Crystal & Space group & System & Functional & V/N [Å³/atom] & lab value \\
\hline
Rb3AgMnO4 & C2/c & - & PBE+U & 21.5 & - \\
2H-silver gallate & - & -3.6% biaxial strain in the (0001) plane & PET-MAD-S 1.6+D3(BJ) (machine-learned potential) & 11.1 & unstrained AgGaO2 (Pna21): volume = 13.59 Å³/atom (293 K, diffraction) \\
Ba2SrTi3O9 & P4/mmm & - & MACE-MPA-0 (machine-learned potential) & 12.8 & - \\
fcc copper & - & at 3 GPa & BLYP & 12.1 & Cu (Fm-3m) at ambient pressure: volume = 11.58 Å³/atom (diffraction) \\
ordered In$_{0.5}$Sc$_{0.5}$N & P3m1 & at 9 GPa & RPBE & 13.9 & - \\
CsMnP & P4/nmm & spins alternating (110) planes & GGA-PBEsol & 30.8 & CsMnP (P4/nmm): volume = 26.67 Å³/atom (diffraction) \\
lanthanum lutetium oxide & R-3c & - & GGA-PBE & 14.8 & - \\
SnMoS4 & P-6m2 & -2.4% biaxial strain in the (0001) plane & rev-vdW-DF2 & 19.2 & - \\